Relaxed structures from a DFT study of C on O's site in BaTiO3 (P4mm)

They can include metastable forms and reference structures, such as a clean host or a free molecule. Learned potentials proposed many of the starting structures, and made any amorphous part.

A periodic cell (Ba12CO35Ti12, charge +6), relaxed in r2SCAN with forces of up to 0.17 eV/Å left:
60
Lattice="-3.972 -7.944 -4.1134 3.972 -7.944 4.1134 -7.944 3.972 4.1134" pbc="T T T"
O -5.97 -7.851 -2.06
O -1.981 -7.91 -2.049
O -3.975 -5.933 -1.885
Ti -6.16 -6.014 -1.838
Ti -1.797 -6.019 -1.832
Ba -3.969 -7.982 -0.045
O -6.015 -5.959 0.019
O -1.941 -5.951 0
Ba -8.001 -3.943 -0.036
Ba -3.972 -3.93 -0.029
O -5.943 -1.954 0.026
O -2.013 -2.028 0.016
O -2.018 -9.883 0.093
O -9.882 -6.001 0.074
O -1.138 -13.885 0.334
C -0.001 -13.893 0.943
Ti -5.742 -9.986 1.735
Ti -1.932 -10.013 1.942
Ti -9.96 -5.936 1.894
Ti -1.994 -2.092 1.912
Ti -5.872 -1.89 1.864
O 0.053 -9.866 2.025
O -3.987 -5.986 2.005
Ti -2.086 -6.043 2.04
O -7.908 -5.882 2.006
Ti -6.001 -5.795 1.998
O -5.956 -3.98 2.01
O -1.991 -3.944 2.025
O -7.961 -1.97 1.981
O -3.978 -1.966 2.031
O 0.044 -2.021 2.03
O -5.939 0.029 1.991
O -1.957 -11.889 2.059
O -3.959 -9.955 2.066
O -6.137 -8.219 2.096
O -9.801 -8.044 2.094
O -1.985 -7.878 2.061
O -0.005 -5.937 2.051
Ba -7.944 -7.561 3.926
Ba -7.963 3.577 3.946
Ba -4.022 -7.969 4.009
Ba 0.058 -7.96 4.022
Ba -3.998 -3.984 4.008
Ba 0.067 -3.992 3.998
Ba -7.931 0.023 4.043
O -5.92 -5.908 4.105
O -1.993 -5.939 4.086
Ba -7.934 -3.997 4.097
O -5.96 -1.964 4.064
O -1.971 -2.028 4.057
Ba -3.999 -0.009 4.059
O -6.805 -9.944 4.454
Ti -2.047 -5.982 5.935
Ti -6.172 -1.97 5.858
Ti -5.971 -6.08 6.024
O -5.97 -7.931 6.123
O -3.953 -6.027 6.075
O -0.018 -5.904 6.091
O -2.11 -3.911 6.181
O -5.788 -3.76 6.203

A periodic cell (Ba12CO35Ti12, charge +5, atomic moments summing to 0.8 μB), relaxed in r2SCAN with forces of up to 0.28 eV/Å left:
60
Lattice="-3.972 -7.944 -4.1134 3.972 -7.944 4.1134 -7.944 3.972 4.1134" pbc="T T T"
O -3.911 -5.919 -2.471
Ti -6.174 -5.974 -2.284
O -3.96 -9.89 -2.079
O -5.959 -7.818 -2.113
Ti -1.594 -5.969 -1.598
Ba -0.168 -11.667 -0.155
Ba -3.999 -7.936 -0.12
Ba -7.975 -3.978 -0.075
Ba -3.998 -4.004 -0.071
Ba -0.174 -0.232 -0.108
O -9.948 -5.906 0.016
O -5.964 -5.941 0.001
O -2.039 -9.838 0.092
O -2.035 -2.07 0.052
O -5.98 -2.01 0.075
O -2.013 -5.977 0.159
Ti -5.787 -9.936 1.772
Ti -6.03 -6 1.841
Ti -1.956 -9.968 1.928
Ti -9.975 -5.956 1.87
Ti -5.854 -2.085 1.896
Ti -2.026 -2.107 1.918
O -1.981 -11.894 2.025
O -6.103 -7.989 2.019
O -9.916 -7.877 2.046
Ti 1.713 -6.002 2.017
O -7.955 -5.879 2.007
O -9.902 -3.813 2.036
O -5.959 0.066 2.048
O -0.01 -9.957 2.056
O -4.008 -9.92 2.068
O -2.013 -7.935 2.124
O 1.989 -7.946 2.079
Ti -2.141 -6.067 2.149
O -4.014 -6.013 2.071
O -0.063 -5.963 2.054
O -5.934 -3.976 2.054
O -2.013 -3.954 2.084
O -3.965 -1.97 2.052
O -9.901 -0.123 2.08
O -7.788 -1.974 2.189
O -6.613 -9.899 3.825
O 1.996 -5.92 4.038
Ba -4.039 -4.01 4.05
Ba -0.04 -3.953 4.016
Ba -4.013 0.024 3.989
Ba -4.038 -7.992 4.089
Ba -0.043 -8.017 4.066
O -2.047 -5.965 4.127
Ba -7.865 -4.056 4.129
O -2.03 -1.95 4.092
O -5.981 -6.015 4.218
Ba -7.875 0.042 4.153
O -5.836 -1.977 4.328
C -6.851 -9.909 5.046
Ti -5.991 -6.014 6.039
Ti -2.095 -6.038 6.045
O -0.046 -5.883 6.09
O -2.153 -3.83 6.142
O -4 -6.01 6.153

A periodic cell (Ba12CO35Ti12, charge +6), relaxed in r2SCAN with forces of up to 0.14 eV/Å left:
60
Lattice="-3.972 -7.944 -4.1134 3.972 -7.944 4.1134 -7.944 3.972 4.1134" pbc="T T T"
Ti -6.025 -5.952 -2.241
Ti -2.121 -10.084 -2.068
O -3.943 -9.865 -1.997
O -3.975 -6.037 -1.97
Ti -2.151 -5.793 -2.016
O -1.936 -4 -1.98
Ba -8.018 -3.991 -0.432
Ba 0.003 -11.945 0.035
O -6.008 -9.918 0.042
O -1.955 -9.871 0.025
Ba -4.016 -7.943 0.021
O -1.966 -6.029 0.042
Ba -4.042 -3.955 -0.022
Ba -0.002 -3.942 0.017
O -1.981 -13.913 0.065
O -1.989 -1.991 0.111
O -6.062 -5.941 0.238
O -6.041 -2.031 0.196
O -9.892 -5.864 0.254
Ba -0.044 -7.931 0.521
Ti -5.973 -9.963 1.834
Ti -1.986 -9.912 1.933
Ti -1.997 -1.903 1.928
O -1.999 -11.98 2.033
O -4.057 -9.928 2.011
Ti -5.798 -6.129 2.024
Ti -1.939 -5.851 1.988
Ti -5.818 -1.817 1.989
O -0.049 -10 2.146
O -7.97 -9.926 2.09
O -6.066 -7.958 2.126
O -2.058 -8.027 2.146
O -9.841 -7.901 2.113
O 2.012 -7.949 2.138
O -4.012 -5.964 2.096
O -0.05 -5.896 2.146
O -8.131 -5.014 2.145
O -2.026 -3.996 2.07
C -7.459 -3.916 2.137
O -4.009 -1.992 2.089
O -6.075 -0.012 2.11
O -2.009 -0.027 2.09
O -6.167 -3.993 2.17
O -7.975 -2.73 2.156
Ba -3.999 -8.015 4.064
Ba -0.011 -7.939 4.07
Ba -3.999 -3.965 4.079
Ba -0.018 -3.975 4.053
Ba -3.986 0.049 4.061
O -6.022 -5.958 4.21
O -2.053 -5.98 4.15
O -5.995 -1.983 4.222
O -5.917 -10.072 4.433
Ti -2.043 -5.929 5.951
O -0.059 -6.022 6.115
Ti -5.911 -5.932 6.08
O -2.067 -3.994 6.101
Ti -5.864 -2.017 6.08
O -4.009 -5.983 6.196
Ba -3.971 -3.969 8.166

A periodic cell (Ba12CO35Ti12, charge +5, atomic moments summing to 0.8 μB), relaxed in r2SCAN with forces of up to 0.25 eV/Å left:
60
Lattice="-3.972 -7.944 -4.1134 3.972 -7.944 4.1134 -7.944 3.972 4.1134" pbc="T T T"
C -2.871 -8.914 -2.398
Ti -6.251 -5.893 -2.069
O -3.9 -9.656 -1.992
O -5.925 -7.862 -1.962
O -2.698 -7.661 -2.045
O -8.066 -5.919 -1.951
O -2.035 -3.986 -1.99
Ti -1.608 -10.293 -1.664
Ba -4.011 -11.867 -0.002
Ba -7.932 -7.905 0.001
Ba 0.005 -7.904 0.018
O -2.024 -5.921 0.003
Ba -7.956 -3.902 -0.024
Ba -3.965 -3.865 0.015
O -1.917 -9.976 0.13
O -5.956 -9.891 0.082
O -5.921 -5.928 0.076
O -5.957 -1.923 0.09
O -1.972 -1.879 0.136
O -1.999 -13.849 0.229
Ba -4.027 -7.917 0.198
O -10.131 -5.475 0.665
Ti -6.001 -9.855 1.926
Ti -5.851 -5.823 1.949
Ti -1.947 -5.805 1.898
O 1.924 -7.906 1.994
O -0.024 -5.93 2.029
Ti -9.708 -1.832 2.016
Ti -5.913 -1.843 1.963
Ti -2.085 -1.809 1.954
O -3.934 -9.967 2.103
Ti -2.005 -9.862 2.117
O 0.034 -9.923 2.111
O -5.957 -7.983 2.124
O -1.972 -7.982 2.073
O -3.944 -5.906 2.081
O 1.941 -4.061 2.084
O -5.941 -3.947 2.079
O -1.924 -3.911 2.052
O -7.928 -2.012 2.096
O -3.967 -1.898 2.079
O -5.986 0.043 2.114
O -1.895 -11.975 2.182
O -7.822 -5.959 2.153
Ba -3.987 -7.891 4.026
Ba -0.026 -7.864 4.024
Ba -3.979 -3.897 4.017
O -2.008 -5.904 4.105
O -5.981 -1.931 4.124
Ba -7.932 0.147 4.114
Ba -7.85 -8.038 4.201
O -5.951 -5.942 4.207
O -5.994 -9.923 4.304
Ti -2.115 -5.852 5.893
Ti -5.997 -2.008 5.935
Ti -6.022 -5.901 6.015
O -4.011 -1.94 6.132
O -3.984 -5.94 6.201
O -2.029 -3.987 6.195
Ba -4.164 -3.805 7.931

A periodic cell (Ba26CO77Ti26, charge +1, atomic moments summing to 0.6 μB), relaxed in r2SCAN with forces of up to 0.17 eV/Å left:
130
Lattice="11.9159 3.972 0 0 11.9159 -4.1134 3.972 0 12.3402" pbc="T T T"
Ti 1.948 9.908 -2.162
Ti 5.952 9.939 -2.167
Ti 9.912 9.923 -2.17
Ti 9.949 13.89 -2.162
O 1.946 7.915 -2.006
O 5.924 7.956 -2.017
O 7.922 9.918 -2.014
O 11.897 9.908 -2.013
O 3.912 9.992 -2.014
O 5.96 11.912 -2.021
O 9.903 11.895 -2.007
C 1.721 12.08 -1.99
O 7.946 13.893 -2
O 11.86 13.862 -2.007
Ba 4.015 4.016 -0.114
Ba 7.933 3.96 -0.067
Ba 11.89 7.946 -0.069
Ba 3.946 7.955 -0.053
O 2.059 2.067 0.022
Ba 7.922 7.94 -0.046
Ba 3.963 11.927 -0.028
Ba 7.931 11.897 -0.025
Ba 11.889 11.9 -0.03
O 5.983 1.985 0.089
O 1.972 5.947 0.109
O 5.942 5.965 0.108
O 1.965 9.9 0.13
O 5.942 9.918 0.108
O 9.917 9.896 0.126
O 9.975 5.928 0.186
O 9.902 13.863 0.152
Ti 2.237 2.141 1.849
Ti 6.033 1.986 1.931
Ti 5.853 5.947 1.948
Ti 1.931 5.982 1.944
Ti 9.71 5.904 2.015
Ti 1.977 9.918 1.968
Ti 5.934 9.91 1.951
Ti 9.915 9.901 1.966
Ti 9.891 13.852 1.998
O 4.078 2.035 2.093
O 1.892 4.002 2.136
O 5.989 3.988 2.098
O 9.893 3.972 2.145
O 12.56 5.026 2.112
O 3.952 5.924 2.096
O 7.914 5.973 2.097
O 10.044 7.845 2.135
O 1.986 7.923 2.112
O 5.931 7.923 2.106
O 3.965 9.914 2.103
O 7.951 9.861 2.104
O 11.899 9.937 2.105
O 5.958 11.887 2.106
O 9.902 11.872 2.12
O 7.933 13.878 2.128
O 11.901 13.86 2.134
O 13.893 15.872 2.113
Ba 7.918 3.933 4.123
Ba 3.989 3.979 4.12
Ba 3.962 7.937 4.09
Ba 7.921 7.942 4.103
Ba 11.926 7.934 4.129
Ba 3.966 11.903 4.08
Ba 7.92 11.888 4.088
Ba 11.905 11.894 4.088
O 5.96 1.972 4.242
O 9.963 5.932 4.181
O 5.949 5.952 4.224
O 5.951 9.915 4.223
O 9.924 9.901 4.219
O 13.899 9.921 4.229
O 9.922 13.878 4.207
O 13.892 13.881 4.207
O 2.023 2.023 4.26
Ba 11.836 3.868 4.272
Ti 9.916 13.886 6.049
Ti 13.872 13.876 6.042
Ti 5.941 1.965 6.084
Ti 5.943 5.954 6.072
Ti 9.916 5.951 6.071
Ti 13.902 5.954 6.069
Ti 5.939 9.916 6.068
Ti 9.918 9.917 6.059
Ti 13.892 9.914 6.065
O 3.976 1.97 6.239
O 5.953 3.965 6.219
O 9.905 3.961 6.238
O 11.9 5.95 6.217
O 3.969 5.953 6.216
O 7.949 5.953 6.198
O 5.955 7.936 6.215
O 9.919 7.926 6.209
O 13.902 7.946 6.239
O 3.957 9.905 6.19
O 7.938 9.919 6.212
O 11.906 9.907 6.21
O 5.954 11.912 6.212
O 9.927 11.902 6.206
O 13.888 11.907 6.216
O 11.909 13.888 6.197
Ba 15.831 15.846 8.073
Ba 3.969 3.964 8.198
Ba 7.932 3.966 8.19
Ba 11.902 3.961 8.202
Ba 3.956 7.935 8.188
Ba 7.925 7.947 8.191
Ba 11.905 7.943 8.192
Ba 7.953 11.902 8.162
Ba 11.914 11.903 8.182
O 5.955 1.975 8.329
O 5.947 5.961 8.316
O 9.924 5.966 8.32
O 13.888 5.957 8.336
O 5.929 9.923 8.322
O 9.913 9.926 8.334
O 13.889 9.923 8.335
O 13.882 13.897 8.337
Ti 5.953 1.984 10.177
Ti 5.936 5.954 10.16
Ti 9.917 5.968 10.158
Ti 13.886 5.958 10.16
O 3.963 1.987 10.32
O 7.957 1.98 10.303
O 5.957 3.978 10.302
O 9.93 3.975 10.307
O 13.874 3.965 10.305
O 7.939 5.965 10.31
O 11.905 5.966 10.337
O 13.883 7.931 10.336

A periodic cell (Ba26CO77Ti26, charge +3, atomic moments summing to 0.7 μB), relaxed in r2SCAN with forces of up to 0.10 eV/Å left:
130
Lattice="11.9159 3.972 0 0 11.9159 -4.1134 3.972 0 12.3402" pbc="T T T"
Ti 5.977 9.934 -2.159
Ti 9.926 9.931 -2.173
Ti 2.001 9.739 -2.095
Ti 9.986 13.902 -2.15
O 1.968 7.901 -1.997
O 5.94 7.955 -2.013
O 7.936 9.927 -2.013
O 11.914 9.909 -2.007
O 3.932 9.962 -1.985
O 5.961 11.927 -2.007
O 9.93 11.908 -2.002
C 1.715 12.003 -1.974
O 7.961 13.913 -1.995
O 11.903 13.888 -1.964
Ba 4.02 4.005 -0.107
Ba 7.939 3.967 -0.073
Ba 7.932 7.938 -0.05
Ba 11.886 7.945 -0.065
Ba 3.982 7.94 -0.028
Ba 4.037 11.901 0.019
Ba 7.948 11.891 -0.024
Ba 11.869 11.892 -0.01
O 5.985 1.995 0.108
O 1.978 5.951 0.116
O 5.945 5.961 0.114
O 5.965 9.915 0.118
O 9.925 9.895 0.141
O 1.973 9.961 0.083
O 2.014 2.016 0.2
O 9.993 5.932 0.211
O 9.893 13.864 0.174
Ti 6.082 1.994 1.944
Ti 5.845 5.95 1.95
Ti 1.932 6.055 1.944
Ti 2.282 2.261 2.003
Ti 9.69 5.923 2.033
Ti 5.948 9.906 1.958
Ti 9.908 9.894 1.976
Ti 1.977 9.956 1.962
Ti 9.863 13.831 2.022
O 4.06 2.043 2.131
O 5.98 3.988 2.11
O 12.665 4.81 2.12
O 3.955 5.937 2.103
O 7.904 5.967 2.109
O 1.992 7.947 2.084
O 5.94 7.931 2.113
O 3.972 9.924 2.094
O 7.962 9.871 2.118
O 11.916 9.941 2.116
O 5.965 11.898 2.107
O 9.912 11.882 2.134
O 7.937 13.88 2.14
O 11.929 13.873 2.129
O 1.918 4.022 2.152
O 9.948 3.988 2.166
O 10.041 7.861 2.152
O 1.984 1.981 4.141
Ba 7.916 3.945 4.138
Ba 3.966 7.954 4.091
Ba 7.92 7.952 4.119
Ba 3.963 11.911 4.058
Ba 7.929 11.892 4.096
Ba 11.898 11.915 4.094
O 5.977 1.982 4.243
Ba 4.023 4.024 4.159
O 9.965 5.949 4.193
O 5.955 5.971 4.247
Ba 11.894 7.99 4.167
O 5.958 9.923 4.231
O 9.92 9.919 4.242
O 13.905 9.947 4.229
O 9.919 13.883 4.218
O 13.897 13.891 4.187
Ba 11.755 3.864 4.367
Ti 13.888 5.973 6.034
Ti 13.87 13.882 6.018
Ti 5.942 1.971 6.078
Ti 5.942 5.965 6.087
Ti 9.894 5.965 6.095
Ti 5.948 9.919 6.059
Ti 9.916 9.936 6.08
Ti 13.894 9.948 6.062
Ti 9.922 13.895 6.059
O 3.964 1.973 6.194
O 5.959 3.969 6.227
O 13.9 3.967 6.2
O 3.973 5.961 6.225
O 7.956 5.968 6.21
O 11.928 5.957 6.2
O 9.922 7.939 6.225
O 13.909 7.927 6.189
O 3.962 9.912 6.19
O 7.934 9.93 6.233
O 11.917 9.921 6.216
O 5.953 11.916 6.225
O 9.926 11.914 6.227
O 13.894 11.917 6.214
O 11.916 13.892 6.197
O 9.899 3.977 6.257
O 5.957 7.953 6.251
Ba 15.782 15.836 7.995
Ba 3.961 3.961 8.181
Ba 7.941 3.965 8.195
Ba 11.899 3.974 8.208
Ba 3.955 7.933 8.186
Ba 7.944 7.938 8.197
Ba 11.912 7.949 8.189
Ba 7.98 11.908 8.176
Ba 11.933 11.913 8.193
O 5.949 1.976 8.337
O 5.954 5.944 8.336
O 9.931 5.973 8.319
O 13.896 5.964 8.304
O 9.92 9.933 8.345
O 13.903 9.923 8.334
O 5.93 9.997 8.418
O 13.901 13.908 8.357
Ti 13.884 5.973 10.126
Ti 5.953 1.956 10.159
Ti 5.945 5.876 10.168
Ti 9.925 5.973 10.159
O 3.967 1.986 10.318
O 7.941 1.982 10.332
O 5.957 3.961 10.334
O 9.934 3.976 10.308
O 13.873 3.968 10.282
O 7.943 5.957 10.318
O 11.917 5.968 10.329
O 13.893 7.936 10.325

A periodic cell (Ba26CO77Ti26, charge +6), relaxed in r2SCAN:
130
Lattice="11.9159 3.972 0 0 11.9159 -4.1134 3.972 0 12.3402" pbc="T T T"
Ti 10.062 9.952 -2.17
Ti 9.965 13.918 -2.164
Ti 6.171 9.769 -2.081
O 0.028 6.001 -2.012
O 2.092 8.001 -1.989
O 5.893 7.971 -1.975
Ti 1.872 9.775 -2.027
O 7.951 9.965 -1.998
O 3.882 10.82 -1.961
C 4.513 11.942 -1.967
O 9.964 11.954 -2.002
O 7.959 13.895 -1.991
O 11.973 13.989 -1.975
O 5.801 11.914 -1.935
Ba 3.988 3.956 -0.063
Ba 7.979 3.997 -0.083
Ba 11.927 7.928 -0.053
Ba 3.996 7.925 0.045
Ba 8.003 7.915 -0.008
O 2.035 10.012 0.034
Ba 8.008 11.917 0.037
Ba 11.908 11.899 0.011
O 2.002 5.948 0.116
O 5.971 5.942 0.123
O 9.958 5.949 0.115
O 5.929 9.945 0.063
O 9.959 9.915 0.104
O 9.945 13.903 0.116
O 5.922 1.968 0.236
O 2.076 1.86 0.296
Ba 3.95 11.937 0.542
Ti 2 6.036 1.946
Ti 9.994 9.904 1.941
Ti 9.966 13.901 1.949
Ti 6.154 2.167 2.035
Ti 9.865 5.94 1.951
Ti 5.934 6.025 1.951
Ti 6.035 9.937 1.959
Ti 1.978 9.955 2.01
Ti 1.862 2.156 2.096
O 2.081 3.937 2.13
O 5.889 3.955 2.147
O 9.946 3.954 2.118
O 7.967 5.92 2.095
O 11.983 5.864 2.145
O 3.987 5.964 2.102
O 1.977 7.923 2.072
O 5.98 7.921 2.082
O 9.967 7.909 2.096
O 3.947 9.874 2.134
O 7.939 9.893 2.067
O 11.943 9.889 2.095
O 5.998 11.887 2.133
O 9.94 11.891 2.086
O 11.931 13.872 2.082
O 3.946 1.187 2.157
O 13.864 15.844 2.158
Ba 7.977 11.906 4.019
Ba 7.989 4.016 4.134
Ba 3.974 7.949 4.079
Ba 7.974 7.934 4.07
Ba 11.905 7.966 4.12
Ba 3.974 11.923 4.118
Ba 11.92 11.911 4.076
O 2.043 1.918 4.157
O 5.935 1.979 4.188
Ba 3.989 4.034 4.179
Ba 11.869 3.993 4.195
O 5.98 5.976 4.231
O 9.946 5.972 4.241
O 5.963 9.898 4.162
O 9.954 9.913 4.195
O 13.906 9.939 4.228
O 9.96 13.915 4.179
O 13.893 13.886 4.2
Ti 5.96 9.901 5.969
Ti 9.958 9.907 6.013
Ti 9.969 13.888 5.991
Ti 13.909 13.934 6.04
Ti 6.023 2.06 6.08
Ti 5.975 5.994 6.06
Ti 9.929 5.98 6.076
Ti 13.886 6.058 6.136
O 7.941 9.91 6.144
Ti 13.908 10.006 6.063
O 5.943 11.937 6.118
O 7.939 1.989 6.193
O 5.987 3.977 6.197
O 9.951 3.974 6.209
O 3.984 5.962 6.21
O 7.96 5.985 6.224
O 11.941 5.974 6.211
O 13.894 7.928 6.192
O 5.963 7.969 6.225
O 9.953 7.966 6.225
O 3.985 9.934 6.198
O 11.915 9.94 6.224
O 9.962 11.938 6.159
O 13.905 11.923 6.219
O 11.919 13.918 6.215
O 3.962 2.034 6.265
Ba 7.921 11.925 7.791
Ba 3.988 4.003 8.176
Ba 7.983 3.984 8.167
Ba 11.926 3.99 8.191
Ba 3.995 7.954 8.157
Ba 7.964 7.953 8.158
Ba 11.938 7.96 8.177
Ba 11.928 11.923 8.163
O 5.97 2.017 8.267
O 9.942 5.981 8.347
O 13.902 5.986 8.298
O 13.924 9.954 8.338
O 5.984 5.971 8.351
O 13.926 13.913 8.354
O 9.878 9.972 8.454
O 6.038 10.066 8.517
Ti 5.963 1.975 10.071
Ti 13.915 5.996 10.15
Ti 6.036 5.866 10.174
Ti 9.955 5.892 10.174
O 3.996 2.01 10.301
O 7.948 2.034 10.253
O 5.963 3.982 10.329
O 9.948 3.987 10.321
O 13.915 3.985 10.301
O 7.95 5.954 10.346
O 11.925 5.996 10.32
O 13.925 7.968 10.315
Ba 3.974 0.022 12.247

A periodic cell (Ba26CO77Ti26, charge +5, atomic moments summing to 0.8 μB), relaxed in r2SCAN:
130
Lattice="11.9159 3.972 0 0 11.9159 -4.1134 3.972 0 12.3402" pbc="T T T"
C 1.076 10.889 -2.414
Ti 6.078 9.948 -2.153
Ti 9.978 9.941 -2.182
Ti 9.808 13.951 -2.164
O 1.973 7.813 -1.986
O 5.96 7.943 -2.004
O 11.899 9.914 -2.005
O 7.967 9.97 -2.006
O 5.98 11.94 -1.991
O 9.992 12.01 -2.011
O 7.95 13.951 -2.015
O 11.966 14.125 -2
O 4.076 9.958 -1.937
Ti 2.364 9.532 -1.656
Ba 3.971 3.975 -0.066
Ba 7.895 4 -0.091
Ba 11.875 7.963 -0.062
Ba 7.935 7.942 -0.044
Ba 7.954 11.913 -0.006
Ba 11.856 11.888 0.039
O 5.948 1.995 0.136
O 1.973 5.927 0.149
Ba 4.08 7.824 0.112
O 2.027 9.894 0.12
O 5.97 9.915 0.126
O 9.921 9.915 0.13
Ba 4.027 11.926 0.081
O 9.918 13.904 0.127
O 1.9 1.988 0.193
O 5.945 5.926 0.151
O 9.929 5.989 0.204
Ti 5.997 1.988 1.96
Ti 2.156 2.11 2.013
Ti 5.85 5.927 1.995
Ti 1.909 6.014 1.975
Ti 9.663 5.952 2.04
Ti 5.963 9.919 1.956
Ti 9.893 9.919 1.967
Ti 9.884 13.891 1.977
O 1.255 0.222 2.061
O 3.941 1.911 2.11
O 1.873 3.905 2.149
O 5.923 3.938 2.14
O 9.985 4.034 2.144
O 3.95 5.904 2.128
O 7.879 5.941 2.142
O 1.98 7.916 2.112
O 5.931 7.912 2.123
Ti 1.983 9.949 2.131
O 3.95 9.911 2.112
O 7.947 9.881 2.114
O 11.906 9.925 2.125
O 5.946 11.9 2.093
O 9.912 11.889 2.111
O 7.93 13.89 2.104
O 11.92 13.879 2.111
O 13.887 15.866 2.094
O 10.008 7.876 2.158
Ba 3.945 11.948 4.046
O 1.898 1.945 4.133
Ba 3.967 3.995 4.141
Ba 3.953 7.931 4.107
Ba 7.917 7.956 4.121
Ba 7.936 11.92 4.069
Ba 11.867 11.91 4.101
O 5.954 1.983 4.225
Ba 7.906 3.969 4.152
O 9.956 5.962 4.189
Ba 11.872 8.008 4.17
O 5.945 9.934 4.164
O 13.89 9.939 4.234
O 9.906 13.891 4.216
O 13.887 13.89 4.157
Ba 11.821 3.951 4.324
O 5.938 5.972 4.253
O 9.882 9.936 4.261
Ti 5.918 9.951 5.946
Ti 13.864 5.994 6.046
Ti 9.889 13.924 6.046
Ti 13.844 13.903 6.045
Ti 5.948 1.994 6.066
Ti 5.922 5.972 6.093
Ti 9.885 5.989 6.08
Ti 9.896 9.968 6.09
Ti 13.883 9.959 6.065
O 3.936 1.981 6.171
O 5.944 3.973 6.215
O 9.895 3.971 6.234
O 3.964 5.981 6.229
O 7.94 5.976 6.208
O 11.903 5.968 6.207
O 9.898 7.947 6.227
O 13.89 7.94 6.181
O 11.901 9.942 6.216
O 3.965 9.954 6.21
O 5.924 11.918 6.213
O 9.902 11.921 6.235
O 13.897 11.946 6.209
O 11.918 13.896 6.197
O 5.938 7.999 6.277
O 7.871 9.95 6.283
Ba 3.956 3.973 8.161
Ba 7.938 3.967 8.178
Ba 11.868 3.987 8.201
Ba 7.961 7.931 8.173
Ba 3.962 7.976 8.202
Ba 11.899 7.972 8.166
Ba 7.957 11.931 8.171
Ba 11.913 11.926 8.168
O 5.947 1.981 8.315
O 5.955 5.942 8.336
O 9.902 5.982 8.317
O 13.861 5.986 8.254
O 13.91 9.969 8.33
O 13.889 13.959 8.34
O 9.928 9.943 8.353
O 5.735 10.36 8.876
Ti 5.938 1.962 10.138
Ti 13.838 6.016 10.074
O 13.834 3.988 10.229
Ti 5.969 5.839 10.165
Ti 9.906 5.989 10.152
O 3.935 2.03 10.254
O 7.92 1.981 10.336
O 5.949 3.949 10.332
O 9.92 3.962 10.311
O 7.942 5.941 10.331
O 11.902 5.976 10.304
O 13.869 7.964 10.287
Ba 15.683 4.116 12.03

A periodic cell (Ba12CO35Ti12, charge +4), relaxed in r2SCAN with forces of up to 0.26 eV/Å left:
60
Lattice="-3.972 -7.944 -4.1134 3.972 -7.944 4.1134 -7.944 3.972 4.1134" pbc="T T T"
Ti -5.871 -6.004 -2.175
O -3.999 -5.933 -2.112
O -2.021 -11.933 -1.961
O -3.956 -9.962 -2.014
O -5.959 -7.911 -2.024
O -2.028 -3.915 -1.955
C -2.012 -7.326 -1.204
O -2.02 -8.581 -0.969
O -2.013 -6.462 -0.216
O -2.009 -13.904 0.039
Ba -0.031 -4.078 -0.017
Ba -7.891 -4.001 -0.007
Ba -3.941 -4.045 0.018
Ba -0.012 -0.033 -0.006
Ba -4.279 -7.987 0.147
O -5.986 -5.933 0.122
O -5.934 -2.048 0.067
O -1.975 -2.014 0.12
Ti -9.854 -1.748 1.72
Ti -9.913 -6.178 1.814
O -2.021 -11.869 2.016
O -3.982 -9.959 2.048
Ti -5.914 -9.938 1.991
Ti -5.92 -5.908 1.993
O -1.987 -4.03 2.023
Ti -1.922 -2.105 1.958
O -8.005 -1.983 1.989
O -0.085 -9.934 2.053
O -6.024 -8.003 2.133
O -2.027 -7.988 2.113
O -8.054 -5.975 2.096
O -3.998 -5.984 2.071
O -0.068 -6.006 2.056
O -5.991 -4.009 2.135
O -4 -2.033 2.103
O -5.972 -0.064 2.097
O -4.027 1.962 2.085
O 2.018 -7.947 2.167
Ti -5.876 -1.97 2.186
Ti -1.925 -6.087 2.271
Ti -1.935 -9.974 2.376
O -5.979 -9.978 4.062
Ba -7.944 -7.908 4.087
Ba -3.944 -7.921 4.097
O -1.971 -5.999 4.133
Ba -3.927 -3.997 4.114
Ba -0.017 -4.002 4.142
Ba -3.907 -0.048 4.084
O -5.974 1.963 4.132
Ba 0.058 -8.003 4.188
O -5.924 -5.993 4.249
O -2.018 -2.062 4.218
O -5.948 -1.989 4.165
Ba -7.678 -4.031 4.289
Ti -5.85 -5.973 6.115
O -3.993 -6.007 6.222
Ti -1.906 -5.949 6.178
O -2.015 -4.059 6.213
Ti -5.872 -2.064 6.207
O -4.039 -2.012 6.215

A periodic cell (Ba12CO35Ti12, charge +6), relaxed in r2SCAN with forces of up to 0.21 eV/Å left:
60
Lattice="-3.972 -7.944 -4.1134 3.972 -7.944 4.1134 -7.944 3.972 4.1134" pbc="T T T"
O -3.624 -6.172 -2.062
Ti -6.13 -5.939 -2.072
O -1.962 -11.966 -1.956
O -3.752 -9.793 -2.01
O -7.977 -5.961 -1.965
O -1.921 -3.958 -1.961
O -6.002 -7.965 -1.893
Ti -1.957 -10.18 -1.673
Ti -1.899 -5.737 -1.688
O -9.93 -5.141 -0.295
Ba -3.965 -7.9 0.05
Ba -3.966 -11.946 0.074
O -5.938 -9.889 0.081
Ba 0.053 -7.971 0.109
Ba -7.964 -7.878 0.065
O -1.925 -5.961 0.138
Ba -3.954 -3.96 0.081
O -2.026 -13.879 0.204
Ba 0.025 -12.028 0.15
O -1.95 -9.977 0.159
O -5.901 -6.025 0.223
Ba -7.534 -4 0.168
Ba 0.032 -3.88 0.151
O -2.021 -2.052 0.249
O -5.912 -1.951 0.197
Ba -0.399 -0.017 0.173
Ti -5.96 -9.76 1.87
O -7.929 -9.958 2.123
O -3.97 -9.961 2.134
Ti -2.004 -9.887 2.135
O -1.974 -8.032 2.135
O 1.972 -7.96 2.13
Ti -5.821 -5.952 2.08
O -8.137 -5.8 2.08
O -8.002 -2.132 2.094
Ti -5.936 -2.032 2.09
Ti -2.093 -1.944 2.09
O -1.904 -11.986 2.2
O 0.042 -9.973 2.163
O -6 -7.968 2.226
O -3.987 -6.007 2.176
O -0.015 -5.978 2.169
Ti -1.876 -5.904 2.157
O -5.897 -3.975 2.218
O -1.955 -4.024 2.21
O -3.988 -1.99 2.208
O -5.994 -0.026 2.231
C -5.949 -11.945 3.216
O -5.939 -10.807 3.819
Ba -3.998 -8.019 4.131
Ba 0.003 -7.99 4.129
Ba -3.992 -3.994 4.144
O -2.003 -6.065 4.165
O -5.978 -5.998 4.255
O -5.978 -1.979 4.267
Ti -2.092 -6.179 5.989
O -1.988 -3.999 6.044
Ti -6.013 -5.932 6.086
Ti -5.892 -2.058 6.096
O -3.931 -5.978 6.232
